First-principles data

| Formula | Symmetry | Method | Result | measured |
|---|---|---|---|---|
| Ta4RuC3 | P-6m2 | r²SCAN | enthalpy of formation -0.55 eV/atom | - |
| LaMoO4Br | Pc | r²SCAN | enthalpy of formation -2.69 eV/atom | - |
| (NH₄)₂B₄O₇·2H₂O | Fdd2 | r2SCAN+rVV10 | calculated E_gap 5.11 eV | - |
| Ta₂CoNi₂ | I4/mmm | r²SCAN | maximum local magnetic moment 1.68 Bohr magnetons; magnetic polarization J 0.00 T; magnitude of the spin polarization at the Fermi level 0.0 %; energy gain of the FM state over the most stable alternative spin configuration -21.4 meV per magnetic atom | - |
| K₂AgAuBr₆ | P2₁/c | HSE06 | calculated E_gap 0.86 eV | - |
| Ni₂GaOF₅ | Pmn2₁ | r2SCAN+U | maximum local magnetic moment 1.75 Bohr magnetons; magnetic polarization J 0.00 T; energy gain of the FM state over the most stable alternative spin configuration -16 meV per magnetic atom | - |
| EuAuSb | P6₃/mmc | r²SCAN | maximum local magnetic moment 6.91 Bohr magnetons; magnetic polarization J 1.01 T; magnitude of the spin polarization at the Fermi level 79 %; energy gain of the FM state over the most stable alternative spin configuration 4 meV per magnetic atom | saturation moment per atom 2.273 μB (single crystal, in a saturating field, in the basal plane, Isothermal magnetization at 2 K) |
| SrEuGa₄H₄ | P-3m1 | r²SCAN | volume per atom 15.2 Å3/atom | - |
| Cs₂LiLuF₆ | Fm-3m | PBE | calculated E_gap 6.71 eV | - |
| LiAgIn₂Te₄ | Pc | HSE06 | calculated minimum direct band gap 1.68 eV | - |
| Li₂WTcO₆ | R3 | r²SCAN | maximum local magnetic moment 1.55 Bohr magnetons; magnetic polarization J 0.00 T; energy gain of the FM state over the most stable alternative spin configuration -67 meV per magnetic atom | - |
| KV₂O₅ | Cc | r²SCAN | enthalpy of formation -2.56 eV/atom | - |